Simulation summary

formula & space group & system & expt. & method & remark & result \\
\hline
Sr2HfNbO6 & P4/mmm & - & - & MACE-MPA-0 (machine-learned potential) & without LO-TO splitting & highest-frequency Γ mode without LO–TO splitting 689 cm⁻¹ \\
hexagonal AgH (silver monohydride) & P6$_{3}$mc & - & - & MACE-MPA-0 (machine-learned potential) & without LO-TO splitting & highest-frequency Γ mode without LO–TO splitting 960 cm⁻¹ \\
tetragonal RhNiAl$_{2}$ & P4/mmm & -1.2% uniaxial strain parallel to [001] & - & WC & - & electronic density of states near the Fermi level (within about 0.2 eV) 0.451 states/eV per atom; mean magnitude of the group velocity on the Fermi surface 4.346 10⁵ m/s \\
hexagonal SrO (strontium monoxide) & P6$_{3}$/mmc & from an initial WZ structure & SrO (NaCl type, Fm-3m): formation enthalpy = -592 kJ/mol (298 K) & MS2 & doubtful: it includes the strain energy of another functional's geometry & formation enthalpy -2.7 eV per atom \\
Cu2O & Pn-3m & +1.5% biaxial strain in the (001) plane, other dimensions held & unstrained Cu2O (cuprite, Pn-3m): band gap = 2.17 eV (single crystal, 1.2 K, optical absorption) & PBE0 & - & calculated direct band gap 2.758 eV \\
tetragonal PbBe$_{2}$Ge$_{2}$ & P4/nmm & - & - & PET-OMAD-S (machine-learned potential) & - & mean atomic volume 17 Å3/atom \\
Pb2ZnS3 & P3m1 & - & - & PBE & - & effective mass of electrons 0.56 m0 \\
trigonal lithium metaniobate & - & ε$_{biax}$ = +3% in the (11-20) plane & - & GLLB-SC & doubtful & direction-averaged hole mass m$_{h}$ (harmonic mean) 2.708 m0 \\
Cs2TaNbO6 & P4/mmm & - & - & PBE & doubtful: it includes the strain energy of another functional's geometry & formation enthalpy -2.3 eV per atom \\
orthorhombic SmNiSn$_{4}$ & Cmcm & - & - & PBE & - & formation enthalpy -0.3 eV per atom \\
monoclinic InAl$_{2}$N$_{3}$ & Cc & - & - & HSE06@PBE & - & calculated direct band gap 3.223 eV \\
rhombohedral InGa$_{3}$Al$_{2}$N$_{6}$ & R3 & ε$_{biax}$ = +3% in the (0001) plane & - & LDA & - & effective mass of electrons 0.18 m0 \\
α-quartz silicon(IV) oxide & - & - & volume = 12.54 Å³/atom (diffraction) & non-SCC DFTB (tight binding) & - & mean atomic volume 12 Å3/atom \\
CdMnTe2 & Cm & - & - & mBJ & - & largest local spin magnetic moment μ$_{spin}$ 4.318 μB \\
thortveitite-type magnesium diarsenate & C2/m & ε$_{biax}$ = -1.5% in the (010) plane & unstrained Mg2As2O7 (C2/m): volume = 11.77 Å³/atom (diffraction) & PBEsol & - & mean atomic volume 12 Å3/atom \\
tetragonal CuMnSb & I-4m2 & +2% uniaxial strain parallel to [001] & - & PET-OMat-S (machine-learned potential) & - & mean atomic volume 19 Å3/atom \\
cubic BaSrTiSnO$_{6}$ & F-43m & ε$_{biax}$ = -1.5% in the (001) plane & - & PBEsol & - & calculated E$_{gap}$ 3.2 eV \\
tetragonal Al$_{3}$PAs$_{2}$ & I-4m2 & - & - & PET-OMat-S (machine-learned potential) & - & lowest Γ-point phonon frequency excluding acoustic modes (imaginary reported as negative) 90.00 cm⁻¹ \\
rhombohedral GaP (gallium monophosphide) & R-3m & (0001)-plane biaxial strain: +1.5%, cell clamped out of plane & unstrained GaP (phase not stated): band gap = 2.3 eV (indirect, approximate) & HSE06@PBE & - & calculated E$_{gap}$ 1.5 eV \\
InS & F-43m & - & - & SCAN & - & electronic density of states near the Fermi level (within about 0.2 eV) 0.567 states/eV per atom; mean magnitude of the group velocity on the Fermi surface 4.751 10⁵ m/s \\
orthorhombic RbYCdN$_{2}$ & P222 & ε$_{biax}$ = +1.2% in the (100) plane & - & PET-OMAD-S (machine-learned potential) & - & energy relative to the unstrained structure 1.937 meV atom⁻¹; ⟨σ$_{∥}$⟩ (tension positive) 1.075 GPa \\
monoclinic Li$_{2}$TaNbO$_{6}$ & C2 & - & - & PBEsol & - & calculated E$_{gap}$ 3.8 eV \\
hexagonal NaSr$_{2}$AsCl$_{2}$ & P-6m2 & - & - & PBEsol & without LO-TO splitting & highest-frequency Γ mode without LO–TO splitting 208 cm⁻¹ \\
Cu3TeS3Cl & R3m & - & - & mBJ & - & effective mass of electrons 0.84 m0 \\